Calculated properties

* CaAgAs [P63/mmc, #194]: DFT-PBEsol calculated bandgap energy 0.00 eV
* ZnTe [F-43m], +2.4% biaxial strain in the (001) plane, other dimensions held: DFT-PBEsol avg. NN distance rNN 2.670 angstrom, shortest Te–neighbor distance in the first coordination shell 2.670 angstrom, longest center-to-vertex distance in the Te coordination polyhedron 2.670 angstrom
* L12 AuCu3 [Pm-3m, #221]: DFT-PBEsol bulk modulus B 169 GPa; vs experiment: bulk modulus = 152 GPa
* CoPtNi6 [P4/mmm, #123]: SevenNet-l3i5 (machine-learned potential) (remark: without LO-TO splitting) highest Γ-point phonon frequency 285 cm-1
* Zr2TiMoSe8 [P2/m, #10], uniaxial [010] strain of -4.5%: PBE+D3(BJ) cell volume per atom 21.2 Å³ per atom
* Cd2MgS3 [P3m1, #156], +3.6% (0001) biaxial strain, out-of-plane dimension fixed: WC conduction-band effective mass 0.15 m0
* Ti3Co3Ge2Si [P-6, #174], shear strain of +4.5% between the [11-20] and [1-100] directions: DFT-PBEsol density of electronic states g(E) within roughly 0.2 eV on either side of the Fermi level 0.775 states/eV per atom, strain energy Es 7.456 meV atom⁻¹, shear component of the stress tensor 4.076 GPa
* Gd2Tl2SbBi3 [P6/mmm]: PBE+U lattice parameter along the a axis 13.92 angstrom, cell length c 4.538 angstrom
* Hg5S4Se [R3m]: PET-OMAD-S (machine-learned potential) elastic tensor component C44 11.70 GPa
* CaZrO3 [P4mm, #99]: DFT-PBE lowest zone-center optical phonon frequency (negative if imaginary) 71.19 cm-1, average ε∞ 4.226, static refractive index n(0) averaged over directions 2.056, extraordinary minus ordinary refractive index -0.046; vs experiment: CaZrO3 (orthorhombic perovskite, Pnma): refractive index = 2.05 (at 589 nm, least principal value)
* NbWMo [P3m1, #156], -3% equibiaxial strain in (0001): DFT-PBE avg. Fermi velocity vF 7.546 10⁵ m/s
* ordered Sn0.5Ge0.25Si0.25O2 [Cmm2, #35], +1.5% equibiaxial strain in (010): DFT-PBE (remark: without LO-TO splitting) highest Γ-point phonon frequency 766 cm-1